compound  space group  system  theory  result  observed
Nb4FeSi  P4/mcc, No. 124  -  r²SCAN  average volume per atom 16 Å³ per atom  -
MnCr2S4 (manganese thiochromite)  P6_3mc, No. 186  -  r²SCAN  total magnetic moment per atom 0.9 μB/atom  MnCr2S4 (spinel, Fd-3m): saturation moment per atom 0.171 μB (canted Yafet-Kittel spin structure)
orthorhombic lanthanum yttrium oxide  Pnma, No. 62  -  r²SCAN  theoretical density 6.00 g/cm^3; E_compound − E_competing phases 16 meV per atom; E_coh per atom 7.08 eV/atom  -
Tl3WO3F3  R-3  -  r2SCAN+rVV10  total magnetic moment per atom 0.0 μB/atom  -
Mg2NiSn  F-43m  -  r²SCAN  average volume per atom 17 Å³ per atom  -
L21 Co2FeSi  -  transition: Curie  PBE linear response, Monte Carlo  Curie point from linear-response theory 1031 K  Curie temperature 1120 K (L2_1 Heusler)
Lu2Co3Be14  R-3m  -  r²SCAN  theoretical density 5.58 g/cm^3; E_compound − E_competing phases 13 meV per atom; E_coh per atom 4.19 eV/atom; density of states at the Fermi energy 0.37 per eV per atom  -
LuPt2B  P6_222, No. 180  -  r²SCAN  formation enthalpy -1.1 eV/atom  -
Mg3Ti2O7  C2/m  -  HSEsol  theoretical band-gap energy 4.5 eV  -
Rb4Ra2SnAs4  Cc, No. 9  -  r2SCAN+rVV10  average volume per atom 38 Å³ per atom  -
B8 barium oxide  -  -  r²SCAN  average volume per atom 21 Å³ per atom  -
Na2LiPt3  R-3m  -  PBE  formation enthalpy -0.4 eV/atom  -
Ti9N  P6_3/mcm, No. 193  -  r²SCAN  formation enthalpy -0.4 eV/atom  -
Ra3SnO4(O2)  Pmmm, No. 47  -  HSE06  formation enthalpy -2.0 eV/atom  -
double perovskite barium indium tantalate  -  -  HSE06  total magnetic moment per atom 0.0 μB/atom  -
TlCaI3  Cmcm, No. 63  -  r2SCAN+rVV10  theoretical density 5.33 g/cm^3; E_compound − E_competing phases -2 meV per atom; E_coh per atom 3.19 eV/atom  -
LiCu3ZrSe4  P-43m, No. 215  -  PBE  total magnetic moment per atom 0.0 μB/atom  -
NbI3 (niobium triiodide)  Pmmn, No. 59  no spin  r2SCAN+D4  theoretical band-gap energy 0.0 eV  -
CsCuO2  Cmcm, No. 63  no spin  r²SCAN  theoretical density 4.33 g/cm^3; E_coh per atom 3.71 eV/atom  -
Rb2TlPdCl5  Cmmm, No. 65  -  r²SCAN  maximum local moment m_max 0.82 μB; volume magnetization μ_0M 0.00 T; energetic preference for ferromagnetism over the lowest-lying alternative ordering -92 meV per magnetic atom  -
beta-Fe2O(PO4)  I41/amd  -  r2SCAN+U  average volume per atom 11 Å³ per atom  volume 11.13 Å³/atom (17 K, diffraction)
LiFe2NbO6  Fdd2, No. 43  -  r2SCAN+U  total magnetic moment per atom 0.0 μB/atom  -
CrTiS2  P6_3/mmc, No. 194  -  r²SCAN  theoretical density 4.46 g/cm^3; E_coh per atom 4.76 eV/atom; density of states at the Fermi energy 0.34 per eV per atom  -
Rb2Pt3Se4  C2/m, No. 12  -  HSEsol  average volume per atom 29 Å³ per atom  -